Simulation summary

ScHf3N4 (Cmmm)
functional: r2SCAN meta-GGA
remark: 97% if the elements aren't told apart
proportion of the equilibrium particle surface occupied by the dominant facet type: 64 %

Ti3BN (P21/m), (210) surface plane
functional: r2SCAN meta-GGA
work function Φ: 4.0 eV

Mn5Si3-type Y5Si3, (0001) surface plane
functional: r2SCAN meta-GGA
remark: on (0001), with the saddle 0.15 eV below the gas
r2SCAN activation energy for H2 dissociation from the gas phase: 0 eV

ordered MgTe0.25Se0.75 (R-3m)
functional: an optimally tuned hybrid (PBE-based)
SR exact-exchange weight from optimal tuning: 36.4 %
second central moment of the Wannier function used in the tuning procedure: 3.03 Å²

Pt3Si (Pnma), (021) surface
functional: r2SCAN meta-GGA
surface energy γ: 1.6 J m-2

Hf5Sn2N4 (P-6m2)
functional: r2SCAN meta-GGA
weighted surface energy of the Wulff shape: 0.83 J m-2
proportion of the equilibrium particle surface occupied by the dominant facet type: 62 %
flatness of the Wulff polyhedron: 3.11
elongation of the equilibrium crystal shape: 1
sphericity of the equilibrium crystal shape: 0.72
E_form (5 nm NP): -1.276 eV atom⁻¹

Ra3AcHf2Zr2O12 (Pn-3m)
functional: r2SCAN meta-GGA
mass density: 9.06 g cm⁻³
decomposition energy ΔE_d (compound minus competing phases): 33 meV atom⁻¹
cohesive energy: 6.83 eV atom⁻¹
total density of states (TDOS) at E_F: 0.19 per eV per atom

β-molybdenum diboride (R-3m)
functional: r2SCAN meta-GGA
mass density: 7.14 g cm⁻³
decomposition energy ΔE_d (compound minus competing phases): -51 meV atom⁻¹
cohesive energy: 6.45 eV atom⁻¹
total density of states (TDOS) at E_F: 0.30 per eV per atom
experiment: density = 7.12 g/cm³ (rhomb); MoB2 (phase not stated): cohesive energy = 446.1 kcal/mol (derived from the formation enthalpy)

SrNb2O6 (P21/c)
functional: r2SCAN meta-GGA
compression modulus: 120 GPa

Cs3Hf12N16 (P-6)
functional: r2SCAN+rVV10
remark: the magnetic order is undecided
net spin moment: 0.1 μB/atom

Pt2Zn (P-3m1)
functional: r2SCAN meta-GGA
formation energy from the elements: -0.4 eV atom⁻¹

CdS2 (Pnnm)
functional: HSE06 hybrid DFT
calculated VBM–CBM gap: 1.7 eV

Hf11MoN16 (P2)
functional: r2SCANh
calculated band gap with SOC: 0.93 eV
mass density: 12.62 g cm⁻³
decomposition energy ΔE_d (compound minus competing phases): 137 meV atom⁻¹

gadolinium zirconate pyrochlore
functional: HSE06 hybrid DFT
calculated VBM–CBM gap: 4.6 eV

Sc3Hf3Hg2PbB8N (P3m1)
functional: r2SCAN meta-GGA
weighted surface energy of the Wulff shape: 0.80 J m-2
proportion of the equilibrium particle surface occupied by the dominant facet type: 74 %
flatness of the Wulff polyhedron: 5.92
elongation of the equilibrium crystal shape: 1
sphericity of the equilibrium crystal shape: 0.58
E_form (5 nm NP): -0.780 eV atom⁻¹

KBeSb (P4/nmm)
functional: r2SCAN+rVV10
atomic volume: 25 Å³ per atom

Ca15NiO16 (Immm)
functional: r2SCAN0
calculated VBM–CBM gap: 6.6 eV

TiNb5C4 (C2/m)
functional: r2SCAN meta-GGA
formation energy from the elements: -0.7 eV atom⁻¹

Li2Sc3Zr5N9 (Pm)
functional: r2SCAN meta-GGA
calculated VBM–CBM gap: 0.0 eV

SrAl2ThO6 (I4/mmm), (112) surface plane
functional: r2SCAN meta-GGA
surface energy γ: 1.7 J m-2

NiCuH (P4/mmm)
functional: r2SCAN meta-GGA
atomic volume: 8 Å³ per atom

FeSi15H14 (P3)
functional: r2SCAN meta-GGA
formation energy from the elements: 0.1 eV atom⁻¹

NaY2CuSe4 (Cmcm), (010) surface
functional: r2SCAN meta-GGA
surface energy γ: 0.5 J m-2

Ba3AlBi3 (Cmce), (001) surface
functional: r2SCAN+rVV10
IP: 3.3 eV

Tl3ScIn2Se6 (I4/mcm)
functional: r2SCAN+rVV10
net spin moment: 0.0 μB/atom

CsYCu2OI4 (Pmma)
functional: DFT (PBEsol)
mass density: 5.26 g cm⁻³

gadolinium chromate(V) zircon
functional: r2SCAN meta-GGA
atomic volume: 14 Å³ per atom
experiment: volume = 13.66 Å³/atom (diffraction)

Sr15AcCr15AtO64 (P-4)
functional: r2SCAN meta-GGA
calculated VBM–CBM gap: 0.8 eV

ordered WTe1.5Se0.5 (Cmce), elements: metals
functional: r2SCAN+rVV10
E_form of the lowest-energy stoichiometric antisite pair: 6.42 eV

BiVO4 (P-4)
functional: r2SCAN meta-GGA
formation energy from the elements: -2.1 eV atom⁻¹

Mg3TeO6 (R3)
functional: r2SCAN meta-GGA
compression modulus: 151 GPa

Zn4PoSe3 (I-42m), (102) surface plane
functional: r2SCAN meta-GGA
IP: 5.6 eV